First-principles data

Task: estimate the r²SCAN result for tetragonal BeZnSe2 [P-4m2].
Answer: volume 20 Å³/atom

Task: estimate the GGA-PBE result for β-strontium disilicide.
Answer: volume 23 Å³/atom
Experimentally, it has a volume of 22.63 Å³/atom (diffraction).